crystal & symmetry & system & method & remark & result & measured \\
\hline
BaSrZnAsSb & No. 6 & - & PBEsol & doubtful: the gap is so narrow that the bands may be inverted & CBM effective mass 0.60 mₑ & - \\
Sc2TiO5 & Cmcm & - & PET-OMat-S (machine-learned potential) & without LO-TO splitting & top zone-centre optical mode 747 1/cm & - \\
barium indium gold arsenide Ba2InAuAs2 & No. 187 & - & HSE06 & - & volume 29.7 Å3/atom & - \\
Pb3SSe2 & No. 139 & - & evGW0@r2SCAN & - & computed band-gap energy 0.67 eV & - \\
Sr3Ga3Ge2SbO14 & No. 150 & - & evGW@r2SCAN & - & computed smallest direct gap 6.326 eV & - \\
TiNbCuAl3 intermetallic & No. 160 & - & r2SCAN & - & density of states N(E) averaged over approximately EF ± 0.4 eV 0.598 states/eV per atom; ω_max(Γ) of the simulation cell 546.1 1/cm; ΔE_mix vs. R-3m Nb2CuAl3 and R-3m Ti2CuAl3 13.55 meV/atom & - \\
thallium iodide TlI & No. 225 & - & r2SCAN & - & computed smallest direct gap 2.471 eV & TlI (Cmcm): band gap 2.79 eV \\
Cs2CaICl3 & No. 71 & - & LDA & doubtful & directional harmonic mean hole mass ⟨1/mh*⟩⁻¹ 1.549 mₑ & - \\
scheelite-type LuVO4 & - & -2.4% biaxial strain in the (110) plane & r2SCAN-L & - & computed band-gap energy 2.46 eV & unstrained LuVO4 (I41/amd): band gap 3.76 eV (optical absorption) \\
Ag2ZnGeSeTe3 & No. 8 & on the lattice of Ag2CdGeSeTe3 & optB88-vdW & - & density of states N(E) averaged over approximately EF ± 0.2 eV 0.245 states/eV per atom & - \\
N2SeS2O2 & C2/c & - & r2SCAN+D3(BJ) & - & volume 17.7 Å3/atom & - \\
Zn3Ga2Se6 & R3 & +2% uniaxial strain along [0001] & GLLB-SC & - & computed smallest direct gap 2.224 eV & - \\